First-principles data

PBE predicts that half-Heusler TiFeTe has a C44 of 62.67 GPa, a Poisson's ratio (Voigt–Reuss–Hill average) of 0.282, a longitudinal wave velocity of the polycrystalline aggregate of 5.678 km/s, a polycrystalline transverse sound velocity of 3.130 km/s and a θD^el of 404.3 K.
MACE-MPA-0 (machine-learned potential) predicts that Ta3Ir3Ge2Si (space group P-6) has a C44 of 102.2 GPa.
PET-OMat-S (machine-learned potential) gives TiNb3Co8 (space group P-4m2, #115) a C44 of 123.6 GPa, a Poisson's ratio (Voigt–Reuss–Hill average) of 0.270, a longitudinal wave velocity of the polycrystalline aggregate of 6.258 km/s, a polycrystalline transverse sound velocity of 3.514 km/s and a θD^el of 501.1 K.
PET-OMat-S+D3(BJ) (machine-learned potential) predicts that YInAl2N4 (space group P4/mmm, #123) (same cell size and shape as ScInAl2N4) has a C44 of 141.9 GPa, a Poisson's ratio (Voigt–Reuss–Hill average) of 0.254, a longitudinal wave velocity of the polycrystalline aggregate of 8.762 km/s, a polycrystalline transverse sound velocity of 5.029 km/s and a θD^el of 763.0 K.
RPBE predicts that face-centered cubic elemental silver has a C44 of 38.04 GPa, a Poisson's ratio (Voigt–Reuss–Hill average) of 0.367, a longitudinal wave velocity of the polycrystalline aggregate of 3.212 km/s, a polycrystalline transverse sound velocity of 1.473 km/s and a θD^el of 185.8 K. Experimentally, it has a C44 of 46 GPa (fcc, single crystal), a Poisson's ratio of 0.37 (polycrystal, 295 K), a longitudinal speed of sound of 3.6 km/s (isotropic), a transverse speed of sound of 1.61 km/s (polycrystal, 295 K) and a Debye temperature of 225 K (compiled low-temperature limit).
PET-OMat-S (machine-learned potential) gives WVN2 (space group P3m1, #156) a C44 of 231.5 GPa, a Poisson's ratio (Voigt–Reuss–Hill average) of 0.228, a longitudinal wave velocity of the polycrystalline aggregate of 7.605 km/s, a polycrystalline transverse sound velocity of 4.512 km/s and a θD^el of 702.0 K.
PET-OMAD-S (machine-learned potential) gives In3As2Sb (space group P3m1, #156) a C44 of 18.79 GPa, a Poisson's ratio (Voigt–Reuss–Hill average) of 0.301, a calculated Vickers hardness (empirical relation) of 3.283 GPa, a longitudinal wave velocity of the polycrystalline aggregate of 3.683 km/s, a polycrystalline transverse sound velocity of 1.966 km/s and a θD^el of 209.7 K.
PET-MAD-S 1.6 (machine-learned potential) gives YGaN2 (space group P-4m2, #115) a C44 of 48.96 GPa.